Calculated properties

## ordered Mg₀.₄Cd₀.₆Se [R3̄m]
HSE06 results
theoretical band gap Eg: 0.9 eV

## MgBeGe2Sb4 [I-4]
LDA results
remark: doubtful: the gap is so narrow that the bands may be crossed or inverted
theoretical band gap Eg: 0.0 eV

## Au2WS4 [I-42m]
LDA results
theoretical band gap Eg: 0.6 eV

## TaNO [I41md]
PBE0-1/3 results
theoretical band gap Eg: 3.9 eV
experiment: TaNO (P21/c): band gap = 2.5 eV

## XA-type Fe₂CoSi
HSE06 results
theoretical band gap Eg: 0.0 eV

## Ag2Au2Al [C2/m]
HISS results
theoretical band gap Eg: 0.0 eV

## MgAl₂O₄ spinel [Fd3̄m], under biaxial strain of -1% in the (110) plane
HSE06 results
theoretical band gap Eg: 7.3 eV

## ZrTi₂GeO₈ [Cmmm]
PBEsol0 results
theoretical band gap Eg: 4.3 eV

## Ag2SnGeCl6 [R3]
LDA results
theoretical band gap Eg: 2.7 eV

## BeZnTe₂ [P4̄m2]
r2SCAN results
theoretical band gap Eg: 2.1 eV

## HfTiNbN₃ [I4mm]
PBEsol+DMFT results
theoretical band gap Eg: 0.0 eV

## GeS2 [I-42d], +2.4% biaxial strain in the (110) plane, other dimensions held
HSE06 results
theoretical band gap Eg: 3.8 eV
experiment: unstrained GeS2 (amorphous, glass): optical gap = 3.2 eV (approximate)

## 3R-WS₂
DSH results
theoretical band gap Eg: 1.6 eV
experiment: optical gap = 2.07 eV (3R)

## Hf2SiAs3 [P-4m2]
PBEsol results
theoretical band gap Eg: 0.0 eV

## BaAgZnAl2 [Imm2]
r2SCAN results
theoretical band gap Eg: 0.0 eV

## black P [Cmce]
HSEsol results
remark: doubtful
theoretical band gap Eg: 0.3 eV
experiment: band gap = 0.3 eV (black phosphorus, bulk)

## Mo2CSi [Pmm2]
LDA results
theoretical band gap Eg: 0.0 eV

## K3RbAu2P2 [Pm]
LDA results
theoretical band gap Eg: 0.7 eV

## Se [C2/m]
LDA results
theoretical band gap Eg: 0.2 eV
experiment: Se (trigonal): band gap = 1.8 eV (300 K, direct)

## AlBiSe [P2₁/m], ε_[010] = -2.4%, uniaxial
SCAN results
theoretical band gap Eg: 0.2 eV

## ordered Mo₀.₅W₀.₅Si₂ [Cmmm]
r²SCAN+SOC results
theoretical band gap Eg: 0.0 eV

## HgSiSe [Pmn2₁]
HSE06 results
theoretical band gap Eg: 0.0 eV

## MnFe₂Ni₃ [P2/m]
r2SCAN results
remark: doubtful: it relaxed to a cell whose proportions differ from the given one's by over 8%
theoretical band gap Eg: 0.0 eV

## Na₃Ag₂AuF₆ [C2/m]
r²SCANh results
theoretical band gap Eg: 3.2 eV

## Zn₂SiO₄-III, [001]–[010] shear strain: +4.5%
DD-RSH-CAM results
theoretical band gap Eg: 7.1 eV
experiment: unstrained Zn2SiO4 (willemite, R-3): band gap = 5.4 eV

## CaMgS₂ [P4/mmm], under biaxial strain of +2.4% in the (001) plane
TASK results
theoretical band gap Eg: 4.2 eV

## GeSi₄C₄Sn [I4̄], ε_[001] = -0.75%, uniaxial
vdW-DF2 results
theoretical band gap Eg: 1.4 eV

## FeNbF6 [Fm-3m], +1% biaxial strain in the (001) plane
PBEsol results
theoretical band gap Eg: 0.0 eV

## BaTiF₆ [R3̄m]
evGW@r²SCAN results
theoretical band gap Eg: 10.8 eV

## Ba₃SiO [Imma]
rMGGAC results
theoretical band gap Eg: 0.4 eV
experiment: Ba3SiO (orthorhombic inverse perovskite, Pnma): band gap = 0.62 eV (ceramic, 300 K, diffuse reflectance)

## B₆N₂P₂SbAs [P1]
HSE06 results
theoretical band gap Eg: 1.4 eV

## MgYPdAg [F4̄3m]
sX-LDA results
theoretical band gap Eg: 0.0 eV